ordered Ta1.5Nb0.5O5 in Pm, +0.5% uniaxial strain parallel to [010] by GGA-PBE => volume 14 A^3/atom
hexagonal boron nitride, +1% uniaxial strain parallel to [11-20] by GW (G₀W₀@PBE) => computed minimum direct band gap 5.080 eV [expt.: BN (hexagonal layered, P63/mmc): smallest direct gap = 6.36 eV (film, 300 K, photocurrent excitation spectroscopy)]